{"compound": "MgPd2", "space_group": "Pnma", "method": "r2SCAN+rVV10", "volume per atom [Å^3/atom]": 15.1}
{"compound": "CaRhCu", "space_group": "Imma", "method": "r2SCAN", "volume per atom [Å^3/atom]": 16.9}
{"compound": "Ga6Li5", "space_group": "Cmmm", "method": "r2SCAN", "volume per atom [Å^3/atom]": 16.2}
{"compound": "stannite-type GaZn2CuS4", "experimental value": "volume = 19.03 Å³/atom (299 K, diffraction)", "method": "r2SCAN", "volume per atom [Å^3/atom]": 19.1}
{"compound": "Pb2TeO5", "space_group": "C2/c", "experimental value": "volume = 14.66 Å³/atom (diffraction)", "method": "HSE06", "volume per atom [Å^3/atom]": 14.9}
{"compound": "Ni2TbSi2", "space_group": "I4/mmm", "experimental value": "volume = 14.95 Å³/atom (diffraction)", "method": "r2SCAN", "volume per atom [Å^3/atom]": 14.8}
{"compound": "SnS2", "space_group": "Fd-3m", "method": "HSE06", "volume per atom [Å^3/atom]": 23.6}
{"compound": "ZnBa6Li2", "space_group": "Fmmm", "method": "LDA", "volume per atom [Å^3/atom]": 40.4}
{"compound": "PbBrCl (lead chlorobromide)", "space_group": "Pnma", "method": "optB86b-vdW", "volume per atom [Å^3/atom]": 27.3}
{"compound": "SnHf3", "space_group": "Cmcm", "method": "r2SCAN", "volume per atom [Å^3/atom]": 21.4}
{"compound": "Y4C5", "space_group": "Pbam", "method": "r2SCAN", "volume per atom [Å^3/atom]": 16.1}
{"compound": "ZnRh2W", "space_group": "P4/mmm", "method": "r2SCAN", "volume per atom [Å^3/atom]": 14.0}